Task: estimate the r²SCAN+rVV10 result for the (0001) apatite-type Sr5V3O12F surface.
Answer: semilocal EA 1.74 eV and semilocal IP 6.16 eV

Task: estimate the r²SCAN+rVV10 result for the (111) antifluorite K2Te surface.
Answer: semilocal EA 1.23 eV and semilocal IP 3.76 eV

Q: What does r²SCAN+rVV10 give for the (0001) Bi2SnSe4 surface in No. 166?
A: The semilocal EA is 5.02 eV and the semilocal IP is 5.60 eV.

Q: What does r²SCAN+rVV10 give for the (010) Ag2CdGeS4 surface in No. 31?
A: The semilocal EA is 4.63 eV and the semilocal IP is 5.69 eV.

Task: estimate the r2SCAN meta-GGA result for the (110) surface of zinc-blende AlAs in F-43m.
Answer: semilocal EA 3.77 eV and semilocal IP 5.59 eV
Measurements on AlAs (F-43m) find an electron affinity of 3.5 eV (approximate value) and an ionisation energy of 6 eV.

Q: What does r²SCAN+rVV10 give for the (0001) Na2ZrCl6 surface in No. 148?
A: The semilocal EA is 4.27 eV and the semilocal IP is 8.29 eV.

Q: What does r²SCAN+rVV10 give for the (100) surface of Cd4Al6O12Te in I-43m (remark: a learned potential puts a cut that couldn't be used 0.65 J/m² lower)?
A: The semilocal EA is 4.72 eV and the semilocal IP is 7.83 eV.

Task: estimate the r²SCAN+rVV10 result for the (110) CdSnSb2 surface in No. 122.
Answer: semilocal EA 4.49 eV and semilocal IP 4.61 eV

Task: estimate the r²SCAN+rVV10 result for the (01-120) CdIn4P4Se surface in No. 160.
Answer: semilocal EA 4.52 eV and semilocal IP 5.41 eV

Q: What does r²SCAN+rVV10 give for the (110) Ga7AlAs8 surface in No. 216?
A: The semilocal EA is 4.06 eV and the semilocal IP is 5.20 eV.

Task: estimate the r2SCAN meta-GGA result for the (001) Ca3Al2O6 surface in No. 139.
Answer: semilocal EA 1.15 eV and semilocal IP 4.36 eV

Q: What does r²SCAN+rVV10 give for the (001) surface of tetragonal SrSnO3 in I4/mcm (remark: from the mean of two faces 1.5 eV apart; about 1.7 eV more on a face of like energy; the crystal distorts in a learned potential)?
A: The semilocal EA is 2.63 eV and the semilocal IP is 5.26 eV.
In experiments on SrSnO3 (Pnma), the ionisation energy is 8.024 eV (film, 11 nm, in situ UPS).

Q: What does r²SCAN+rVV10 give for the (001) CuIn2AsTe2 surface in No. 119?
A: The semilocal EA is 4.42 eV and the semilocal IP is 4.70 eV.

Q: What does r²SCAN+rVV10 give for the (100) Ag2SnTe2S surface in No. 36?
A: The semilocal EA is 4.68 eV and the semilocal IP is 4.95 eV.

Q: What does r²SCAN+rVV10 give for the (10-11) surface of CaZn2As2 in P-3m1 (remark: about 0.4 eV more on a face of like energy)?
A: The semilocal EA is 2.94 eV and the semilocal IP is 3.89 eV.

Task: estimate the r²SCAN+rVV10 result for the (10-1) Ag4Hg3Sn2Se9 surface in No. 1.
Answer: semilocal EA 4.89 eV and semilocal IP 5.28 eV